First-principles data

formula & symmetry & case & theory & remark & result & measured \\
\hline
MgBe2N2 & P-3m1 & neutral N vacancy, 45-atom cell & PBEsol+D3(BJ) & - & net spin magnetization integrated over the cell 1 Bohr magnetons; maximum spin magnetic moment on a single atom 0.046 Bohr magnetons & - \\
Al$_{2}$In$_{4}$P$_{5}$Sb & P1 & neutral vacancy on the indium sublattice (site 3 of 4), 48-atom cell & r2SCAN meta-GGA & - & calculated maximum gap around the Fermi energy 1.124 eV; calculated ε(lowest unoccupied) − ε(highest occupied) 0.000 eV & - \\
La$_{3}$Mg$_{3}$PdPt$_{2}$ & P$\bar{6}$2m & (10$\bar{1}$0) face, 6.6 Å film & r2SCAN meta-GGA & - & surface formation energy 1.1 J/m2 & - \\
PdRh$_{3}$ & I4/mmm & (100) face, 7.6 Å film & r2SCAN+rVV10 & - & D(E) averaged from about 0.2 eV below to about 0.2 eV above E$_{F}$ 1.801 states/eV per atom & - \\
Cu$_{3}$Ga$_{2}$Sc & P6$_{3}$/mmc & (10$\bar{1}$0) face, 10.7 Å film & SOGGA & - & D(E) averaged from about 0.2 eV below to about 0.2 eV above E$_{F}$ 0.479 states/eV per atom & - \\
As$_{4}$GaIn$_{3}$ & P3m1 & (11$\bar{2}$0) face, 10.5 Å film & rev-vdW-DF2 & - & IP 5.1 eV & - \\
L12 FePd$_{3}$ & - & zinc-for-palladium substitution, 1 in 24 & r2SCAN meta-GGA & - & cell length a 3.857 Å; mean distance between the dopant and its 12 nearest neighbours 2.711 Å; volume change per atom -0.273 % & - \\
CuIrO$_{4}$ & I4$_{1}$md & - & DFT (PBEsol) & - & elastic constant C$_{33}$ 352.0 GPa; elastic constant C$_{44}$ 51.18 GPa; Poisson's ratio (Voigt–Reuss–Hill average) 0.362; longitudinal sound speed in the polycrystalline material 5.829 km/s; v$_{t}$ (polycrystal) 2.710 km/s; θ$_{D}$ from the mean sound velocity 420.2 K & - \\
InGa3Se4 & Cm & sheet, 1 layer & SCAN+rVV10 & doubtful & IP 6.1 eV & - \\
CoGa$_{4}$Ru$_{2}$Sc & R$\bar{3}$m & iridium-for-cobalt substitution, 1 in 4 & DFT (PBEsol) & - & D(E) averaged from about 0.4 eV below to about 0.4 eV above E$_{F}$ 0.409 states/eV per atom & - \\
NiSi$_{3}$Sr$_{2}$ & Pmm2 & iron-for-nickel substitution, 1 in 4 & HSE06 hybrid DFT & doubtful & energy of substitution 0.9 eV & - \\
AlCu$_{2}$Ni & I$\bar{4}$m2 & (100) face, 5.4 Å film & r2SCAN+rVV10 & - & surface formation energy 2.2 J/m2 & - \\
full-Heusler AlMn$_{2}$Ti & - & tin-for-aluminum substitution, 1 in 8 & r2SCAN meta-GGA & doubtful & D(E) averaged from about 0.4 eV below to about 0.4 eV above E$_{F}$ 0.760 states/eV per atom; DOS spin polarization near E$_{F}$ -28.28 %; net spin magnetization integrated over the cell 36.72 Bohr magnetons; maximum spin magnetic moment on a single atom 3.232 Bohr magnetons & - \\
CCr$_{2}$Rh$_{2}$ & R$\bar{3}$m & (10$\bar{1}$1) face, 7.0 Å film & DFT (PBEsol) & - & net magnetization 0.1 μ_B/atom & - \\
monoclinic ReWTaS₆ & Cm, no. 8 & sheet, 1 layer & vdW-DF2 & - & electron affinity (EA) 5.1 eV & - \\
As$_{2}$IrSc$_{6}$ & P$\bar{6}$2m & - & HSE12s & - & D(E) averaged from about 0.2 eV below to about 0.2 eV above E$_{F}$ 0.870 states/eV per atom & - \\
X1-La$_{2}$O$_{5}$Si & - & boron-for-silicon substitution, 1 in 4 & r2SCAN+D3(BJ)-ATM & - & net spin magnetization integrated over the cell 1 Bohr magnetons; maximum spin magnetic moment on a single atom 0.518 Bohr magnetons & - \\
Al$_{4}$AsGa$_{2}$Sb$_{5}$ & P3m1 & lead-for-aluminum substitution (site 2 of 4), 1 in 16 & DFT-LDA & doubtful: it includes the strain energy of another functional's geometry & energy of substitution 1.3 eV & - \\
BMg & R$\bar{3}$m & (11$\bar{2}$0) face, 4.7 Å film & DFT (PBEsol) & - & calculated E$_{gap}$ 0.0 eV & - \\
MAX-phase CGaTa$_{2}$ & - & - & MS-B86bl & - & D(E) averaged from about 0.4 eV below to about 0.4 eV above E$_{F}$ 0.341 states/eV per atom & - \\
As$_{2}$GaIn$_{6}$P$_{5}$ & Cm & neutral gallium antisite on the arsenic site (site 2 of 2), 42-atom cell, from the pure elements & PET-OMAD-S+D3(BJ) (machine-learned potential) & - & E$_{f}$ 1.7 eV & - \\
HfN$_{2}$Sc$_{2}$ & R$\bar{3}$m & yttrium-for-scandium substitution, 1 in 14 & DFT (PBEsol) & - & D(E) averaged from about 0.4 eV below to about 0.4 eV above E$_{F}$ 0.544 states/eV per atom & - \\
Rh$_{2}$SnTi & I4/mmm & (100) face, 4.1 Å film & DFT (PBEsol) & - & work function 4.5 eV & - \\
SnPbGe4Si10 & Amm2 & - & HSE06 hybrid DFT & - & heat of formation 0.1 eV per atom & - \\
CaMg2Au2 & P2/m & Ag substituting for Au, 1 in 12 & DFT (PBEsol) & - & D(E) averaged from about 0.4 eV below to about 0.4 eV above E$_{F}$ 0.460 states/eV per atom & - \\
SrAg2Zn2 & P4/nmm & (100) surface, 6.7 Å film & PET-OMat-S (machine-learned potential) & - & surface formation energy 0.6 J/m2 & - \\
CaCu2As2 & Cmme & Ag substituting for Cu (5-fold site), 1 in 12 & r2SCAN meta-GGA & - & cell length a 5.891 Å; unit-cell parameter b 5.878 Å; cell parameter along the c axis 10.36 Å; mean distance between the dopant and its 5 nearest neighbours 2.638 Å; volume change per atom 1.913 % & - \\
Ge$_{3}$NiPd$_{4}$Pt & P1 & neutral vacancy on the germanium sublattice (site 1 of 3), 27-atom cell & HSE06 hybrid DFT & - & D(E) averaged from about 0.4 eV below to about 0.4 eV above E$_{F}$ 0.286 states/eV per atom & - \\
Mg2ZrRh4Ge & P4/mmm & Nb substituting for Zr, 1 in 4 & r2SCAN meta-GGA & - & energy of substitution 1.3 eV & - \\
In$_{3}$Pd$_{4}$ & R$\bar{3}$ & aluminum-for-indium substitution, 1 in 12 & DFT (PBEsol) & - & D(E) averaged from about 0.4 eV below to about 0.4 eV above E$_{F}$ 0.372 states/eV per atom & - \\
PrAlO3 & Pm-3m & - & r2SCAN meta-GGA & - & mean atomic volume 11 Å3/atom & PrAlO3 (R-3c): volume = 10.78 Å³/atom (diffraction) \\
Ba$_{2}$NiO$_{4}$ & I4/mmm & - & DFT-LDA & - & D(E) averaged from about 0.2 eV below to about 0.2 eV above E$_{F}$ 1.180 states/eV per atom & - \\